Calculated properties

Crystal & Space group & System & Theory & Remark & Result & experiment \\
\hline
ScLaAl₂O₆ & P-3m1, No. 164 & - & MACE-MPA-0 (machine-learned potential) & - & volume 12 Å³ per atom & - \\
Ga2Al2N3As & Cm & +0.75% uniaxial strain along [001] & DFT (PBE) & - & density of states within about 0.2 eV of the Fermi level 0.070 states/eV per atom; energy relative to the unstrained cell 0.408 meV/atom; uniaxial stress, positive in tension 1.282 GPa & - \\
PbGe₃ & P3m1, No. 156 & - & DFT-LDA & - & bulk modulus 57 GPa & - \\
NbW₃Ge₂Si₆ & Cm, No. 8 & - & WC & doubtful: it includes the strain energy of another functional's geometry & formation energy -0.3 eV per atom & - \\
MnGeO₃ & R3c, No. 161 & (0001) plane strained biaxially by -3.6% & rigid-ion Morse (force field) & - & volume 10 Å³ per atom & unstrained MnGeO3 (Pbca): volume 12.07 Å³/atom (diffraction) \\
W₂MoGe₃Si₃ & Cm, No. 8 & -0.75% axial strain in the [001] direction & DFT (PBEsol) & - & longest distance from W to its first shell of neighbours 2.715 Å; mean transverse strain 0.112 % & - \\
WSSe & P-3m1, No. 164 & - & PBE+D3(BJ) & - & bulk modulus 59 GPa & - \\
WMo₃STe₇ & Pm, No. 6 & +4.5% [010]/[001] shear strain & DFT-LDA & - & density of states within about 0.4 eV of the Fermi level 0.349 states/eV per atom & - \\